First-principles data

r2SCAN+rVV10 run on wurtzite CdS in No. 186 finished: heat of formation = -0.79 eV per atom; vs experimental value: formation enthalpy -161.9 kJ/mol (hexagonal)
r2SCAN meta-GGA run on (011̄2) Au6 Ba12 Pt1 surface in No. 148 finished: specific surface energy = 0.41 J m⁻²
r2SCAN+rVV10 run on β-KBiS₂ finished: calculated VBM–CBM gap = 1.78 eV; vs experimental value: band gap 1.55 eV (powder, diffuse reflectance)
r2SCAN meta-GGA run on Ca1 Ir2 Ta2 in No. 139 finished: rigidity modulus = 59 GPa, Young modulus = 158 GPa